Simulation summary

## WTaN2 (Pmm2, orthorhombic), +1% biaxial strain in the (010) plane
DFT (PBE) results
a-axis lattice constant: 2.922 Å
length of lattice vector b: 2.901 Å
c-axis lattice parameter: 5.091 Å
ρ_calc: 15.11 g/cc
nearest-neighbor distance averaged over all atoms: 2.226 Å
minimum first-shell distance around Ta: 2.231 Å

## ordered W0.5Mo0.5Se2, sheet, +1% biaxial strain in its plane
DFT (PBEsol) results
harmonic average of the effective mass of holes over crystal directions: 0.513 mₑ
E(ε) − E(0): 2.484 meV/atom
avg. in-plane σ2D (tension > 0): 1.426 N/m

## SnGaCa2 (Amm2, orthorhombic)
DFT (PBEsol) results
heat of formation: -0.62 eV per atom

## ordered Mg0.5Zn0.5Se0.5Te0.5 (Pmm2, orthorhombic), +1% biaxial strain in the (001) plane
WC results
lowest optical phonon frequency at Γ (imaginary shown as negative): 52.76 cm⁻¹

## ordered Ba0.5Sr0.5PbO3 (P4/mmm, tetragonal)
SevenNet-0 (machine-learned potential) results
polycrystalline shear modulus in the Voigt-Reuss-Hill approximation: 41.98 GPa
E_Hill: 110.6 GPa
elastic tensor component C11: 211.4 GPa
elastic tensor component C12: 45.49 GPa
elastic tensor component C13: 44.52 GPa
elastic tensor component C33: 213.7 GPa

## BaSrTi2O6 (P4mm), +1.6% uniaxial strain along [110]
revPBE results
me*: 0.59 mₑ

## HgAu (P6_3/mmc, hexagonal)
DFT (r2SCAN) results
heat of formation: -0.01 eV per atom

## RuHfSr2O6 (C2/m, monoclinic)
PW91 results
remark: doubtful: it includes the strain energy of another functional's geometry
heat of formation: -2.69 eV per atom

## NbW3S8, sheet
DFT (PBE) results
DOS near EF (about ±0.2 eV): 0.307 states/eV per atom

## Cs2LiBiCl6 (P4/mmm)
DFT (PBEsol) results
V/N: 30.8 Å3/atom

## AlN (aluminium nitride) (P6_3/mmc, hexagonal), started as NiAs type
hybrid DFT (HSE06) results
theoretical Eg (direct): 6.525 eV
experiment: AlN (F-43m): smallest direct gap 5.93 eV (film, spectroscopic ellipsometry)

## GaAlSb2 (P-4m2)
DFT (r2SCAN) results
remark: without LO-TO splitting
ω_max(Γ): 329 cm⁻¹

## La2ScAlO6 (P4/mmm)
SevenNet-0 (machine-learned potential) results
remark: without LO-TO splitting
ω_max(Γ): 726 cm⁻¹

## HgRu3C (Pm-3m, cubic), -3% uniaxial strain along [110]
DFT (PBEsol) results
theoretical VBM–CBM gap: 0.00 eV

## ordered InP0.5Sb0.5 (P3m1, trigonal)
PET-OMAD-S (machine-learned potential) results
V/N: 29.7 Å3/atom

## AuAlF4 (Cmmm)
SevenNet-0+D3(BJ) (machine-learned potential) results
remark: without LO-TO splitting
ω_max(Γ): 591 cm⁻¹

## CsCdBr3 (cesium cadmium tribromide) (Pm-3m, cubic), on the lattice of CsPbBr3
DFT (LDA) results
B0: 12 GPa

## ordered Sr0.5Ca0.5SnO3 (Fm-3m, cubic), at 2.5 GPa
HSE06@PBE results
theoretical Eg (direct): 3.518 eV

## TaNO (C2/m, monoclinic), -0.8% uniaxial strain along [100]
DFT (PBEsol) results
maximum first-shell bond length around oxygen: 1.980 Å
mean transverse strain ε_trans: 0.247 %

## SrRuO3 (monostrontium ruthenate) (I4/mcm, tetragonal), +2% biaxial strain in the (001) plane
rev-vdW-DF2 results
DOS near EF (about ±0.2 eV): 0.617 states/eV per atom
spin polarization ratio near the Fermi energy: -22.39 %
largest atomic spin magnetic moment: 1.139 μ_B
experiment: unstrained SrRuO3 (Pnma): ordered moment 1.4 μB (for Ru, neutron powder diffraction)

## GeSb2STe3, sheet
DFT (r2SCAN) results
me*: 0.18 mₑ

## SiO2 (silicon(IV) oxide) (Pna2_1, orthorhombic), +1.6% uniaxial strain along [001]
BKS (force field) results
remark: doubtful: this method may have relaxed the cell to another structure than the given one
V/N: 14.9 Å3/atom
experiment: unstrained SiO2 (P3221): volume 12.56 Å³/atom (diffraction)

## ZnCoFeSi (F-43m, cubic)
DFT (PBE) results
lowest optical phonon frequency at Γ (imaginary shown as negative): 153.0 cm⁻¹

## ordered HfS0.5Se1.5 (P3m1, trigonal), +1.2% uniaxial strain along [11-20]
hybrid DFT (HSE06) results
theoretical Eg (direct): 1.904 eV
experiment: unstrained HfS0.5Se1.5 (alloy, P-3m1): band gap 1.35 eV (300 K, optical absorption edge)